{"compound": "V2MoNi", "space_group": "P4/mmm", "method": "PET-OMat-S (machine-learned potential)", "volume [Å³/atom]": 13.4}
{"compound": "Zr2TaWSi2", "space_group": "Pmn2_1", "method": "PBEsol", "volume [Å³/atom]": 17.0}
{"compound": "MgIrLiZn", "space_group": "F222", "method": "PET-OMAD-S (machine-learned potential)", "volume [Å³/atom]": 14.0}
{"compound": "Ru2PtNi", "space_group": "R3m", "method": "PBEsol", "volume [Å³/atom]": 13.2}
{"compound": "Co7Ni", "space_group": "Fm-3m", "method": "PET-OMat-S (machine-learned potential)", "volume [Å³/atom]": 10.8}
{"compound": "cubic BaF2", "space_group": "Fm-3m", "experiment": "volume = 19.86 Å³/atom (diffraction)", "method": "r2SCAN+rVV10", "volume [Å³/atom]": 19.5}
{"compound": "Sc3AgIn2", "space_group": "P-3m1", "method": "r²SCAN", "volume [Å³/atom]": 21.6}
{"compound": "ZrTiPd2", "space_group": "P4/mmm", "method": "PBEsol", "volume [Å³/atom]": 16.6}
{"compound": "Fe2Si", "space_group": "P-62m", "method": "PET-OMat-S (machine-learned potential)", "volume [Å³/atom]": 11.6}
{"compound": "VNi3", "space_group": "P6_3/mmc", "experiment": "VNi3 (I4/mmm): volume = 11.31 Å³/atom (diffraction)", "method": "PBEsol", "volume [Å³/atom]": 10.8}
{"compound": "Mg2Cd3Te5", "space_group": "Imm2", "method": "MACE-MPA-0 (machine-learned potential)", "volume [Å³/atom]": 35.9}
{"compound": "NaAuO2", "space_group": "Cmcm", "method": "HSE06", "volume [Å³/atom]": 15.2}
{"compound": "Mn3Ge", "space_group": "R-3m", "method": "PBEsol", "volume [Å³/atom]": 11.6}
{"compound": "MgRhSi2", "space_group": "Cmcm", "method": "r2SCAN+D3(BJ)-ATM", "volume [Å³/atom]": 14.9}
{"compound": "Ti4Co2Al5", "space_group": "P2/m", "method": "r²SCAN", "volume [Å³/atom]": 15.2}
{"compound": "La2Se3", "space_group": "P2_1/m", "method": "r²SCAN", "volume [Å³/atom]": 30.7}
{"compound": "Ca2AgCu2", "space_group": "C2/c", "method": "PBEsol", "volume [Å³/atom]": 20.6}
{"compound": "SrAl2S4", "space_group": "Cccm", "method": "PBEsol", "volume [Å³/atom]": 22.9}
{"compound": "Cd2Ge", "space_group": "Fm-3m", "method": "r²SCAN", "volume [Å³/atom]": 23.2}
{"compound": "Y2Sc3", "space_group": "I4/mmm", "method": "PET-OMAD-S (machine-learned potential)", "volume [Å³/atom]": 26.3}
{"compound": "BaLaSi2", "space_group": "Cmcm", "method": "PET-MAD-S 1.6 (machine-learned potential)", "volume [Å³/atom]": 29.1}
{"compound": "La2ScTe2S2", "space_group": "I4/mmm", "method": "r²SCAN", "volume [Å³/atom]": 27.5}
{"compound": "Sc3ZnS", "space_group": "Cmcm", "method": "PET-MAD-S 1.6 (machine-learned potential)", "volume [Å³/atom]": 20.3}
{"compound": "GaTaO4", "space_group": "I4_1md", "method": "HSE06", "volume [Å³/atom]": 10.8}